Computed values

CdI2-type GeI2 (space group P-3m1) / SCAN / unit-cell parameter a 4.250 Å / lattice constant c 7.093 Å [observed: a = 4.245 Å (CdI2 type)]
HfMo₂ (space group Fd3̄m, #227) / DFT (PBEsol) / unit-cell parameter a 7.491 Å [observed: a = 7.562 Å (MgCu2 type)]
CsCl-type TlI / DFT (LDA) (remark: without LO-TO splitting) / highest optical phonon frequency at Γ 37 cm^-1 [observed: zone-centre TO phonon = 52 cm⁻¹ (CsCl type)]
Cs₂HfF₆ (space group P3̄m1, #164) / r2SCAN+D4 / enthalpy of formation -3.74 eV atom⁻¹
chalcanthite (CuSO₄·5H₂O) / r2SCANh / enthalpy of formation -1.14 eV atom⁻¹ [observed: formation enthalpy = -2279.7 kJ/mol for CuSO4(H2O)5 (chalcanthite, 298 K)]
skutterudite CeFe₄P₁₂ / r2SCAN+D3 / magnetization M 0.00 μB per atom
cubic SrGeO₃ / DFT (PBE) / bulk modulus K 159 GPa [observed: bulk modulus = 203 GPa (powder, synchrotron X-ray diffraction at 22-55 GPa)]
half-Heusler LuPtBi / r2SCAN0 / unit-cell parameter a 6.591 Å [observed: a = 6.586 Å (295 K, powder X-ray diffraction refinement)]